DFT results

compound & space group & system & expt. & functional & remark & result \\
\hline
Hf3ZrO8 & Amm2 & - & - & PBE & - & average volume per atom 11.3 Å^3/atom \\
BaSnHf₂O₆ & Pmm2, no. 25 & - & - & HSE06@PBE & - & calculated smallest valence-to-conduction band gap at the same k-point 4.232 eV \\
Na₄PtO₄ & I4/m, no. 87 & - & - & SevenNet-0 (machine-learned potential) & - & bulk modulus B_0 24 GPa \\
Ga₂AlSb₃ & Imm2, no. 44 & - & - & PBEsol & - & average volume per atom 28.8 Å^3/atom \\
HgRuAs₂ & R3m, no. 160 & - & - & PBE & doubtful: it includes the strain energy of another functional's geometry & ΔE_f 0.28 eV atom⁻¹ \\
Fe₂Pt₃Ni₃ & Pmm2, no. 25 & +1.6% biaxial strain in the (001) plane & - & PBEsol & doubtful & density of states within about 0.2 eV of the Fermi energy 0.773 states/eV per atom \\
InAsO₄ (indium arsenate) & Cmmm, no. 65 & - & - & PBEsol0 & - & calculated smallest valence-to-conduction band gap at the same k-point 2.585 eV \\
face-centered cubic lead & - & at 2 GPa & Pb (Fm-3m) at ambient pressure: density 11350 kg/m³ (293 K); Pb (fcc (A1), Fm-3m) at ambient pressure: a = 4.95 Å (293 K, 99.99% purity, X-ray diffraction) & PBEsol & - & lattice constant a 4.873 Å; D_calc 11.89 g cm⁻³; avg. NN distance r_NN 3.446 Å; shortest Pb–neighbor distance in the first coordination shell 3.446 Å; maximum first-shell Pb–neighbour separation r_max 3.446 Å; change in cell volume -3.733 % \\
SrPbGeO₄ & P2₁2₁2₁, no. 19 & +1.5% biaxial strain in the (010) plane & - & PBE & - & maximum first-shell O–neighbour separation r_max 1.804 Å; perpendicular strain ε_⊥ along the (010) normal -0.867 % \\
Ge3C & P-4m2 & -2.4% biaxial strain in the (110) plane & - & PBE & - & density of states within about 0.2 eV of the Fermi energy 0.055 states/eV per atom \\
YAlO3 & P3m1 & - & YAlO3 (P63/mmc): volume 12.34 Å³/atom (diffraction) & PBE & - & average volume per atom 12.6 Å^3/atom \\
W3MoS8 & P-6m2 & at 1.5 GPa & - & GFN1-xTB (tight binding) & - & orientationally averaged effective hole mass (harmonic average) 0.644 mₑ \\
Hf2N & P42/mnm & +1.2% biaxial strain in the (110) plane & - & PBEsol & - & average volume per atom 15.3 Å^3/atom \\
LiBiO₃ (lithium bismuthate) & R3̄c, no. 167 & - & - & PBEsol & - & lowest zone-centre optic mode frequency (negative when imaginary) -172.0 cm⁻¹ \\
Hf₃Si₃N₈ & Pm, no. 6 & - & - & PBEsol & - & average distance from the Hf site to its 4 nearest neighbors 2.020 Å \\
B2 rhodium aluminide & Pm3̄m, no. 221 & - & - & PBE & - & bulk modulus B_0 194 GPa \\
InAl₂PAs₂ & I4̄m2, no. 119 & at 1 GPa & - & PBEsol & without LO-TO splitting & maximum zone-center phonon frequency (no LO-TO splitting) 402 cm⁻¹ \\
CdCl₂ (cadmium chloride) & R3̄m, no. 166 & - & band gap 6.4 eV (single crystal, near-normal-incidence reflectance) & LDA & - & calculated band gap 3.09 eV \\
wurtzite lithium chloride & - & - & LiCl (Fm-3m): band gap 9.4 eV & PBE0@PBE & - & calculated band gap 8.09 eV \\
RuIrSi₄ & R3̄m, no. 166 & - & - & PBE & - & D_calc 7.275 g cm⁻³; avg. NN distance r_NN 2.458 Å; average distance from the Ir site to its 8 nearest neighbors 2.478 Å \\
B2 FeCo & Pm-3m & - & saturation moment per atom 2.4 μB (nearly complete atomic order) & PW91 & - & magnetic moment 2.24 μB per atom \\
trigonal potassium hexafluorogermanate & - & -1.5% uniaxial strain along [0001] & - & PBEsol & - & strain energy 0.766 meV per atom; applied uniaxial stress (σ > 0 for tension) -0.677 GPa \\
ordered GaSe₀.₅S₀.₅ & - & freestanding sheet, +1% uniaxial strain along a shortest lattice vector & - & revTPSS & - & calculated band gap 2.12 eV \\
ordered Hf₀.₅Ti₀.₅S₂ & P3̄m1, no. 164 & +2% biaxial strain in the (0001) plane & - & HSE06 & - & calculated band gap 0.86 eV \\